{"formula": "tetragonal Cu₄Si", "sg": "I-42m", "xc": "LDA", "formation enthalpy [eV per atom]": 0.08}
{"formula": "tetragonal RhIrMo₂", "sg": "P4/mmm", "xc": "HSE06", "remark": "doubtful: it includes the strain energy of another functional's geometry", "formation enthalpy [eV per atom]": -0.28}
{"formula": "orthorhombic TaW₂Si₆", "sg": "Fmmm", "xc": "HSE06", "remark": "doubtful: it includes the strain energy of another functional's geometry", "formation enthalpy [eV per atom]": -0.38}
{"formula": "hexagonal SnNi₆Sb", "sg": "P-6m2", "xc": "HSE06", "formation enthalpy [eV per atom]": -0.16}
{"formula": "trigonal Mo₂Si", "sg": "P-3m1", "xc": "vdW-DF2", "formation enthalpy [eV per atom]": 0.19}
{"formula": "rhombohedral WSrO₄", "sg": "R-3m", "experimental value": "WSrO4 (I41/a): formation enthalpy = -2.832 eV/atom (298 K, Barin's thermochemical tables)", "xc": "r2SCAN", "formation enthalpy [eV per atom]": -2.54}
{"formula": "orthorhombic Cd₂BeO₃", "sg": "Imm2", "xc": "PBEsol", "formation enthalpy [eV per atom]": -1.49}
{"formula": "hexagonal BeLiAs", "sg": "P-6m2", "xc": "r2SCAN+D3(BJ)", "formation enthalpy [eV per atom]": 0.22}